Fe3Ga [Immm], -1% uniaxial strain along [010] by DFT (LDA) (remark: doubtful) → volume 11 Å³ per atom [experiment: unstrained Fe3Ga (Pm-3m): volume = 12.45 Å³/atom (diffraction)]
cubic Mg2Ag6B (magnesium silver boride) [Fm-3m] by DFT-PBEsol → volume 16 Å³ per atom